Crystal & Space group & System & Theory & Volume [Å³ per atom] & lab value \\
\hline
MnPtNi$_{6}$ & P4/mmm, No. 123 & - & PBEsol & 11.2 & - \\
portlandite CaH$_{2}$O$_{2}$ & - & - & PET-OMat-S+D3(BJ) (machine-learned potential) & 10.6 & volume 11.04 Å³/atom (diffraction) \\
MgGa$_{2}$N$_{2}$ & R$\bar{3}$m, No. 166 & - & PBE & 12.0 & - \\
titanium dioxide(B) & - & +1.6% biaxial strain parallel to (001) & PET-OMat-S (machine-learned potential) & 12.5 & unstrained TiO2 (P42/mnm): volume 10.39 Å³/atom (diffraction) \\